Computed values

crystal, space group, system, measured, functional, result
Cd7Hg8O16Pt, P2_1/c, -, -, DFT-HSE06, volume 16.5 Å^3/atom
Cd16PdTe16, I-43m, -, -, DFT-r2SCAN, density ρ 5.80 g/cm^3; ΔE vs. competing phases 43 meV per atom; cohesive energy Ec 2.26 eV atom⁻¹
Ag3SeTaTe3, R3m, -, -, DFT-r2SCAN, net magnetic moment μ 0.00 μB/atom
Li2SiTeSe2, Cmc21, -, -, HSE06+D3, net magnetic moment μ 0.00 μB/atom
GeO4PdRb2, P-1, -, -, DFT-r2SCAN, density ρ 4.99 g/cm^3; ΔE vs. competing phases 99 meV per atom; cohesive energy Ec 4.05 eV atom⁻¹
AuLiO2, C2/m, -, -, DFT-r2SCAN, enthalpy of formation -0.94 eV atom⁻¹
BaPtSb, P-6m2, -, -, r2SCAN+rVV10, shear modulus μ 25 GPa; Young modulus 68 GPa
Nb4P2S21, C2, -, -, r2SCAN+rVV10, enthalpy of formation -0.66 eV atom⁻¹
BiF3O3SrTi, Pc, -, -, DFT-HSE06, calculated direct band gap 4.75 eV
SrGa2Te4, I422, -, "SrGa2Te4 (I4/mcm): band gap = 0.93 eV (powder, 295 K, diffuse reflectance)", DFT-HSE06, calculated direct band gap 1.32 eV
Cu2NbNi2, Cmcm, -, -, r2SCAN-L, volume 12.5 Å^3/atom
B16IrV15, Pmm2, -, -, DFT-r2SCAN, calculated bandgap energy 0.00 eV
AsCoP(100) surface, P2_1/c, treated as non-magnetic, -, DFT-r2SCAN, work function φ 5.13 eV
MoSe2, P-6m2, -, "MoSe2 (P-6m2): optical gap = 1.63 eV (film, 1 layer, 8 K, photoluminescence)", HSE06+D3, calculated bandgap energy 1.67 eV
Cd8Mg27SiTe36, P-4m2, -, -, HSEsol, calculated band gap with SOC 1.38 eV; density ρ 4.28 g/cm^3; ΔE vs. competing phases 28 meV per atom
Al3N4V, P6_3/mmc, -, -, DD-r2SCANH, calculated bandgap energy 1.64 eV